First-principles data

Experimentally, Pt2Al (Pmma) has a formation enthalpy of -264 kJ/mol (quoted from the de Boer 1988 and Pretorius 1991 compilations). We ran HSE06 on Pt$_2$Al [Pnma] and found that its heat of formation is -1.04 eV/atom.